formula, symmetry, case, functional, remark, result, experiment
rhombohedral KIBr2, "R-3m, #166", "neutral vacancy on the bromine sublattice, periodic cell with 28 atoms", RS-DDH, doubtful, computed largest energy gap near the Fermi level 3.159 eV, -
double perovskite Sr2InSbO6, -, -, r²SCAN+D3(BJ)-ATM, -, computed largest energy gap near the Fermi level 2.634 eV; computed energy of the lowest unoccupied state relative to the highest occupied state 2.634 eV, "band gap = 4.2 eV (powder, diffuse reflectance)"
monoclinic YSc5InN7, "Cm, #8", "neutral vacancy on the scandium sublattice (site 4 of 5), periodic cell with 28 atoms", DD-RSH-CAM, "doubtful: a hybrid seldom loses a moment, so this one has probably kept a false state from its start", computed largest energy gap near the Fermi level 1.389 eV; computed energy of the lowest unoccupied state relative to the highest occupied state 0.000 eV; net spin magnetization integrated over the cell 0.167 μB; max. atomic spin moment m_s 0.520 μB, -
GeSb2Se2Te2, Cm, -, DFT-HSE06, -, computed largest energy gap near the Fermi level 0.326 eV; computed energy of the lowest unoccupied state relative to the highest occupied state 0.326 eV, -
tausonite (SrTiO3), -, "titanium-site copper, substituted fraction x = 1/7", DFT-r2SCAN, -, computed largest energy gap near the Fermi level 1.375 eV; computed energy of the lowest unoccupied state relative to the highest occupied state 0.000 eV, "undoped SrTiO3 (cubic perovskite, Pm-3m): band gap = 3.2 eV"
rhombohedral NaICl2, "R-3m, #166", "neutral vacancy on the sodium sublattice, periodic cell with 28 atoms", SCAN+rVV10, -, computed largest energy gap near the Fermi level 1.743 eV; computed energy of the lowest unoccupied state relative to the highest occupied state 0.000 eV, -
Ga4NPAs2, P-4m2, -, DFT-HSE06, -, computed largest energy gap near the Fermi level 0.737 eV; computed energy of the lowest unoccupied state relative to the highest occupied state 0.737 eV, -
CuC4N2H4Cl2, -, "copper-site cadmium in a sheet, substituted fraction x = 1/4", DFT-r2SCAN, -, computed largest energy gap near the Fermi level 1.093 eV; computed energy of the lowest unoccupied state relative to the highest occupied state 1.093 eV, -